Task: estimate the HSE06 result for La10MgTi7O30 [P3, trigonal].
Answer: calculated direct band gap 4.12 eV, density ρ 6.28 g/cm3 and formation energy ΔEcp relative to the most competing phases 31 meV/atom

Q: What does HSE06 give for BaDyCuTe3 [Cmcm, orthorhombic] (remark: 4f levels left out)?
A: The calculated direct band gap is 1.47 eV.

Q: What does HSE06 give for Li2CdTiO4 [I-42m, tetragonal]?
A: The calculated direct band gap is 5.35 eV, the calculated band gap including spin-orbit coupling is 4.54 eV, the density ρ is 4.13 g/cm3 and the formation energy ΔEcp relative to the most competing phases is 30 meV/atom.

Q: What does HSE06 give for Ga4TiO8 [C2/m, monoclinic]?
A: The calculated direct band gap is 4.27 eV and the calculated band gap including spin-orbit coupling is 4.26 eV.

Q: What does HSE06 give for DyAlCO [P63mc] (remark: 4f levels left out)?
A: The calculated direct band gap is 3.05 eV and the calculated band gap including spin-orbit coupling is 2.12 eV.

Task: estimate the r2SCAN0 result for La2Si3O9 [P63/m, hexagonal].
Answer: calculated direct band gap 7.42 eV, density ρ 4.18 g/cm3 and formation energy ΔEcp relative to the most competing phases 44 meV/atom

Task: estimate the HSE06 result for double perovskite Ba2ScSbO6.
Answer: calculated direct band gap 5.40 eV
In experiments on it, the band gap is 4.2 eV (powder, diffuse reflectance).

Task: estimate the HSEsol result for defect chalcopyrite zinc gallium telluride.
Answer: calculated direct band gap 1.95 eV, calculated band gap including spin-orbit coupling 1.43 eV, density ρ 5.72 g/cm3 and formation energy ΔEcp relative to the most competing phases -18 meV/atom
Experimentally, it has a band gap of 1.35 eV (defect chalcopyrite, 298 K) and a density of 5.67 g/cm³ (defect chalcopyrite, structure type marked uncertain).

Q: What does r2SCANh give for CaGe2O5 [P-1, triclinic]?
A: The calculated direct band gap is 4.53 eV, the density ρ is 4.89 g/cm3 and the formation energy ΔEcp relative to the most competing phases is -10 meV/atom.
As measured, CaGe2O5 (phase not stated) has a density of 4.86 g/cm³.

Q: What does r2SCANh give for brownmillerite Sr2In2O5 [Ima2]?
A: The calculated direct band gap is 2.21 eV, the density ρ is 5.78 g/cm3 and the formation energy ΔEcp relative to the most competing phases is 45 meV/atom.

Task: estimate the HSE06 result for Ba2SrTeO6 [R-3, rhombohedral].
Answer: calculated direct band gap 5.41 eV

Q: What does HSEsol give for sulvanite-type copper tantalum telluride?
A: The calculated direct band gap is 2.26 eV, the calculated band gap including spin-orbit coupling is 1.63 eV, the density ρ is 7.08 g/cm3 and the formation energy ΔEcp relative to the most competing phases is -78 meV/atom.

Q: What does HSE06 give for In3CrO6 [R-3]?
A: The calculated direct band gap is 3.03 eV.

Task: estimate the r2SCANh result for CuMg2InSe4 [I-42m, tetragonal].
Answer: calculated direct band gap 1.82 eV, calculated band gap including spin-orbit coupling 1.77 eV, density ρ 4.44 g/cm3 and formation energy ΔEcp relative to the most competing phases 17 meV/atom

Task: estimate the HSE06 result for Ge2S3 [C2/m].
Answer: calculated direct band gap 2.82 eV

Q: What does r2SCANh give for BeCdSi2As4 [I-4, tetragonal]?
A: The calculated direct band gap is 1.97 eV, the calculated band gap including spin-orbit coupling is 1.83 eV, the density ρ is 4.66 g/cm3 and the formation energy ΔEcp relative to the most competing phases is 44 meV/atom.

Q: What does HSE06+D3 give for K2PtO2 [Immm, orthorhombic]?
A: The calculated direct band gap is 3.25 eV, the density ρ is 6.21 g/cm3 and the formation energy ΔEcp relative to the most competing phases is 19 meV/atom.

Task: estimate the HSE06+D3 result for ScInTe3 [Cmc21, orthorhombic].
Answer: calculated direct band gap 1.14 eV, density ρ 5.84 g/cm3 and formation energy ΔEcp relative to the most competing phases 22 meV/atom

Q: What does HSE06 give for ZnAs2 [P21/c]?
A: The calculated direct band gap is 0.94 eV.
In experiments on it, the band gap is 0.9 eV (298 K).

Task: estimate the HSE06 result for Ca2LuRuO6 [P21/c, monoclinic].
Answer: calculated direct band gap 2.62 eV

Q: What does HSEsol give for Mg2CdSe3 [Cc, monoclinic]?
A: The calculated direct band gap is 2.79 eV, the calculated band gap including spin-orbit coupling is 2.66 eV, the density ρ is 4.15 g/cm3 and the formation energy ΔEcp relative to the most competing phases is 21 meV/atom.

Q: What does r2SCAN give for YInS3 [Pnma, orthorhombic]?
A: The calculated direct band gap is 1.49 eV.

Task: estimate the HSE06 result for Li2ZnMnF6 [R-3, rhombohedral].
Answer: calculated direct band gap 5.27 eV

Task: estimate the HSE06 result for Ca2TiO4 [Pbam, orthorhombic].
Answer: calculated direct band gap 4.33 eV